DFT results

When corundum-type Mg4Ta2O9 (space group P-3c1) is calculated with vdW-DF3-opt2, the volume is 10.9 Å3/atom. As measured, it has a volume of 10.82 Å³/atom (diffraction).

When Ba6Ge25 (space group P4132) is calculated with r²SCAN0, the volume is 24.9 Å3/atom.

We ran DFT-PBEsol on B1 Co2 (space group I4/mcm, No. 140) and found that its volume is 8.4 Å3/atom. As measured, it has a volume of 8.85 Å³/atom (diffraction).

We ran rVV10 on Pb3 Zr5 (space group P63/mcm, No. 193) and found that its volume is 24.3 Å3/atom. As measured, it has a volume of 23.04 Å³/atom (diffraction).

We ran DFT-r2SCAN on beta-pyrochlore CsOs2O6 and found that its volume is 14.6 Å3/atom.

When Cu2Sb (space group P4/nmm) is calculated with LAK, the volume is 17.2 Å3/atom. Experimentally, Cu2Sb (P4/nmm) has a volume of 16.28 Å³/atom (diffraction).

We ran revPBE on tetragonal CsAuI3 perovskite and found that its volume is 51.7 Å3/atom. When it is measured, the volume is 41.49 Å³/atom (297 K, diffraction).

We ran PBE+D3 on Cs2 Sb1 (space group Pnma, No. 62) and found that its volume is 47.5 Å3/atom. In the lab, Cs2 Sb1 (Pnma) shows a volume of 46.27 Å³/atom (diffraction).

We ran PBE+D3 on Cs1 H1 O1 (space group Cmc21, No. 36) and found that its volume is 18.6 Å3/atom.

We ran AM05 on ThSi2-type USi2 and found that its volume is 17.1 Å3/atom. Experiment gives it a volume of 18.14 Å³/atom (diffraction).

When La5Si3 (space group I4/mcm) is calculated with DFT-r2SCAN, the volume is 28.3 Å3/atom. In experiments on it, the volume is 28.05 Å³/atom (diffraction).

We ran r²SCANh on cryolite-type K3YF6 (space group P21/c, No. 14) and found that its volume is 18.4 Å3/atom.